Simulation summary

Compound  Space group  System  Theory  Result  measured
hexagonal Al3NiPt2Hf3  P-62m  uniaxial [0001] strain of +1.6%  DFT (LDA)  density of electronic states g(E) within roughly 0.2 eV on either side of the Fermi level 0.320 states/eV per atom; strain energy 1.667 meV per atom; uniaxial normal stress (compression negative) 1.504 GPa  -
tetragonal FeYB  P4/nmm  -  PET-OMat-S (machine-learned potential)  lowest optical phonon frequency at Γ (imaginary shown as negative) 114.0 1/cm  -
trigonal Al4Fe3Mn2  P-3m1  -  MACE-MPA-0 (machine-learned potential)  incompressibility 129 GPa  -
triclinic C10H20N6NiO8S2  P-1  under an applied pressure of 0.5 GPa  r2SCAN+D3(BJ)  cell volume per atom 9 Å^3/atom  C10H20N6NiO8S2 (P-1) at ambient pressure: volume 9.36 Å³/atom (293 K, diffraction)